{"compound": "TbVO4", "space_group": "I41/amd", "method": "PBE+D3", "bulk modulus [GPa]": 135, "experimental value": "bulk modulus = 122 GPa (zircon, powder, 300 K, high-pressure synchrotron XRD)"}
{"compound": "chalcopyrite AlCuS2", "space_group": "I-42d, no. 122", "method": "DFT-LDA", "bulk modulus [GPa]": 99, "experimental value": "bulk modulus = 94 GPa (chalcopyrite)"}
{"compound": "half-Heusler ZrNiSn", "space_group": "F-43m", "method": "r²SCANh", "bulk modulus [GPa]": 136}
{"compound": "PbAlO(BO3)", "space_group": "Pnma", "method": "optB86b-vdW, Reuss's bound, as under hydrostatic pressure", "bulk modulus [GPa]": 76}
{"compound": "cubic Laves phase Al2La", "method": "rev-vdW-DF2", "bulk modulus [GPa]": 69, "experimental value": "bulk modulus = 69 GPa"}
{"compound": "pyrite-type As2Pt", "method": "LAK", "bulk modulus [GPa]": 128, "experimental value": "bulk modulus = 220 GPa (high-pressure equation of state)"}
{"compound": "AlC3Nb4", "space_group": "P6_3/mmc, no. 194", "method": "OFR2", "bulk modulus [GPa]": 226}
{"compound": "wurtzite SZn", "method": "vdW-DF3-opt2", "bulk modulus [GPa]": 74, "experimental value": "bulk modulus = 80 GPa (energy-dispersive x-ray diffraction in a diamond anvil cell)"}